Calculated properties

According to DFT-PBE, SrInSn in #186 has a mean atomic volume of 33.1 A^3/atom. According to DFT-r2SCAN, Hg₂SnS₄ in #82 has a mean atomic volume of 25.8 A^3/atom. According to rev-vdW-DF2, scheelite-type SrMoO4 in I41/a has a mean atomic volume of 14.7 A^3/atom. Experiment gives it a volume of 14.64 Å³/atom (298 K, diffraction). According to DFT-r2SCAN, rhombohedral germanium(II) telluride has a mean atomic volume of 28.0 A^3/atom. In experiments on GeTe (Fm-3m), the volume is 27.16 Å³/atom (diffraction). At the DFT-r2SCAN level, AcGaO in #11 shows a mean atomic volume of 23.6 A^3/atom. At the rev-vdW-DF2 level, paralaurionite (lead chloride hydroxide) shows a mean atomic volume of 17.7 A^3/atom. When it is measured, the volume is 17.49 Å³/atom (diffraction). At the DFT-r2SCAN level, Na₂₀Sr₆P₃ in #147 shows a mean atomic volume of 40.1 A^3/atom. At the r2SCAN+rVV10 level, KSbTe2 in Fdd2 shows a mean atomic volume of 36.9 A^3/atom. According to DFT-r2SCAN, BiScO₂S in #156 has a mean atomic volume of 15.9 A^3/atom. At the DFT-r2SCAN level, Ga₂SiS₅ in #44 shows a mean atomic volume of 21.8 A^3/atom. At the r2SCAN+rVV10 level, Te in I4/mmm shows a mean atomic volume of 31.2 A^3/atom. Measurements on Te (P3221) find a volume of 33.77 Å³/atom (diffraction). At the r2SCAN+rVV10 level, LaRuH₄ in #40 shows a mean atomic volume of 10.2 A^3/atom. According to DFT-r2SCAN, LiCeCo2P2 in P-3m1 has a mean atomic volume of 13.9 A^3/atom. According to DFT-r2SCAN, LiY₂AgO₄ in #5 has a mean atomic volume of 13.8 A^3/atom. According to r2SCAN+rVV10, delafossite copper tantalum nitride in #166 has a mean atomic volume of 12.3 A^3/atom. Measurements on CuTaN2 (R-3m) find a volume of 12.38 Å³/atom (293 K, diffraction). At the r2SCAN+rVV10 level, MgInCl₃ in #62 shows a mean atomic volume of 24.2 A^3/atom. At the DFT-r2SCAN level, Sc₂RuHg in #123 shows a mean atomic volume of 18.9 A^3/atom. At the DFT-r2SCAN level, InCN2 in R-3m shows a mean atomic volume of 14.4 A^3/atom. According to DFT-r2SCAN, Pb3V2O8 in P-1 has a mean atomic volume of 15.4 A^3/atom. Measurements on Pb3V2O8 (R-3m) find a volume of 16.27 Å³/atom (diffraction). At the r2SCAN+rVV10 level, NaRaBaO in #35 shows a mean atomic volume of 46.1 A^3/atom. According to DFT-r2SCAN, RhReAs₂Te₂ in #4 has a mean atomic volume of 20.5 A^3/atom. At the r2SCAN+rVV10 level, KSnClF2 in P21/m shows a mean atomic volume of 22.6 A^3/atom. According to r2SCAN+rVV10, Zn₂Se₄O₉ in #3 has a mean atomic volume of 16.1 A^3/atom. At the r2SCAN+rVV10 level, Gd₂SnS₂I₄ in #12 shows a mean atomic volume of 34.1 A^3/atom.